DFT results

intermetallic CrCo₂ (space group C2/m), at the lattice parameters of CrRh₂; HSE; calculated Eg: 0.00 eV
ordered Mg₀.₅Zn₀.₅O (space group P3m1), (0001) in-plane biaxial strain of +2%; LDA; calculated Eg: 1.60 eV; vs experiment: Mg0.5Zn0.5O (alloy): band gap = 4.5 eV (film, metastable solid solution)
Sn3PO4F3 (space group R3); r²SCAN; volume per atom: 17.4 A^3/atom; vs experiment: volume = 17.34 Å³/atom (diffraction)
GaAlSSe2 (space group Cc); r²SCAN+rVV10; conduction-band effective mass: 0.27 m₀